{"formula": "AlOCl", "sg": "Pmmn", "xc": "HSE", "theoretical VBM–CBM gap [eV]": 7.22}
{"formula": "WS2", "sg": "P63/mmc", "case": "+2.4% biaxial strain in the (0001) plane, other dimensions held", "xc": "HSE", "theoretical VBM–CBM gap [eV]": 1.28, "observed": "unstrained WS2 (2H, P63/mmc): band gap 1.35 eV"}
{"formula": "hexagonal vanadium disilicide", "xc": "TPSS", "theoretical VBM–CBM gap [eV]": 0.00, "observed": "band gap 0 eV (a metal, no gap)"}
{"formula": "Na2CdSe2", "sg": "Ibam", "xc": "PBE0@PBE", "theoretical VBM–CBM gap [eV]": 2.80}
{"formula": "Mg3Sb2", "sg": "P-3m1", "case": "+1.6% uniaxial strain along [0001]", "xc": "PBEsol0", "remark": "doubtful: the k-points may have missed a band edge, or a crossing of bands", "theoretical VBM–CBM gap [eV]": 1.33, "observed": "unstrained Mg3Sb2 (α, P-3m1): band gap 0.82 eV (298 K)"}
{"formula": "trigonal gallium orthotantalate (GaTaO4)", "sg": "P3_121", "xc": "HSE06@PBE", "theoretical VBM–CBM gap [eV]": 6.43, "observed": "GaTaO4 (P2/c): band gap 4.61 eV (powder, diffuse reflectance)"}
{"formula": "trigonal Al3As2Sb", "sg": "P3m1", "xc": "GGA-PBEsol", "theoretical VBM–CBM gap [eV]": 0.70}
{"formula": "cubic perovskite yttrium monoaluminate", "sg": "Pm-3m", "case": "at 10 GPa", "xc": "DFT-LDA", "theoretical VBM–CBM gap [eV]": 2.86}
{"formula": "rhombohedral zinc metasilicate (ZnSiO3)", "sg": "R32", "case": "-2% uniaxial strain along [0001]", "xc": "HSE06@PBE", "theoretical VBM–CBM gap [eV]": 5.34}
{"formula": "orthorhombic CSiO4", "sg": "Cmmm", "xc": "revPBE", "theoretical VBM–CBM gap [eV]": 1.54}
{"formula": "hexagonal boron nitride (BN)", "sg": "P-6m2", "case": "+2.25% shear strain between [1-100] and [0001]", "xc": "vdW-DF-cx", "theoretical VBM–CBM gap [eV]": 4.14, "observed": "unstrained BN (P-6m2): optical gap 6.04 eV (deep-UV cryogenic micro-photoluminescence of the exciton)"}
{"formula": "trigonal Ge2SbAuTe5", "sg": "P3m1", "case": "-1% biaxial strain in the (0001) plane", "xc": "GGA-PBEsol", "theoretical VBM–CBM gap [eV]": 0.00}
{"formula": "AsSbSTe2", "case": "atomically thin sheet", "xc": "HSEsol", "theoretical VBM–CBM gap [eV]": 0.81}
{"formula": "hexagonal titanium monoaluminide (TiAl)", "sg": "P-6m2", "xc": "r²SCAN", "theoretical VBM–CBM gap [eV]": 0.00, "observed": "TiAl (phase not stated): band gap 0 eV (metallic, no gap)"}
{"formula": "rhombohedral BiRuO3", "sg": "R3c", "xc": "WC", "theoretical VBM–CBM gap [eV]": 0.00}
{"formula": "hexagonal AuIn3", "sg": "P6_3/mmc", "xc": "r²SCAN", "theoretical VBM–CBM gap [eV]": 0.00}
{"formula": "rhombohedral RbBiF4", "sg": "R-3m", "case": "on the lattice of KBiF4", "xc": "HSE06@PBE", "theoretical VBM–CBM gap [eV]": 6.10}
{"formula": "tetragonal Sr2HfNbO6", "sg": "I4/m", "xc": "GGA-PBE", "theoretical VBM–CBM gap [eV]": 0.00}
{"formula": "tetragonal silver indium tungsten oxide (AgInW2O8)", "sg": "I-4", "xc": "r²SCAN", "theoretical VBM–CBM gap [eV]": 1.15, "observed": "AgInW2O8 (phase not stated): band gap 3.12 eV"}
{"formula": "trigonal GeSi2", "sg": "P-3m1", "case": "+1% biaxial strain in the (0001) plane", "xc": "HSE06@PBE", "theoretical VBM–CBM gap [eV]": 1.04}
{"formula": "rhombohedral trisodium trithioarsenite (Na3AsS3)", "sg": "R3c", "xc": "DFT-LDA", "theoretical VBM–CBM gap [eV]": 2.02}
{"formula": "trigonal ordered Si0.5Ge0.25Sn0.25", "sg": "P3m1", "xc": "r²SCAN", "remark": "doubtful: so small a gap may close between the k-points", "theoretical VBM–CBM gap [eV]": 0.06}
{"formula": "trigonal ordered WS0.75Se1.25", "sg": "P3m1", "case": "-1% biaxial strain in the (0001) plane", "xc": "GFN1-xTB (tight binding)", "theoretical VBM–CBM gap [eV]": 1.35}
{"formula": "orthorhombic Pt4Co2Ge3", "sg": "Amm2", "xc": "GGA-PBEsol", "theoretical VBM–CBM gap [eV]": 0.00}
{"formula": "rock-salt tin monoarsenide", "sg": "Fm-3m", "xc": "SCAN", "theoretical VBM–CBM gap [eV]": 0.00}
{"formula": "rhombohedral AuInSTe", "sg": "R3m", "xc": "optB86b-vdW", "theoretical VBM–CBM gap [eV]": 0.00}
{"formula": "cubic Na6CdBr8", "sg": "Fm-3m", "xc": "DFT-LDA", "theoretical VBM–CBM gap [eV]": 3.15}
{"formula": "cubic Zn2C", "sg": "Fm-3m", "xc": "HSE", "theoretical VBM–CBM gap [eV]": 0.84}
{"formula": "orthorhombic ordered Hf0.25Zr0.75O2", "sg": "Amm2", "case": "+1% uniaxial strain along [100]", "xc": "GGA-PBEsol", "theoretical VBM–CBM gap [eV]": 4.03}
{"formula": "2H-carborundum", "sg": "P6_3mc", "case": "started as wurtzite", "xc": "DFT-LDA", "theoretical VBM–CBM gap [eV]": 2.12, "observed": "band gap 3.2 eV (2H)"}
{"formula": "tetragonal SrCaPb2O6", "sg": "P4/mmm", "case": "on the lattice of SrCaZr2O6", "xc": "GGA-PBEsol", "theoretical VBM–CBM gap [eV]": 0.00}
{"formula": "triclinic Hg4S2SeTe", "sg": "P1", "case": "P1 order with 58% unlike pairs", "xc": "GGA-PBEsol", "theoretical VBM–CBM gap [eV]": 0.00}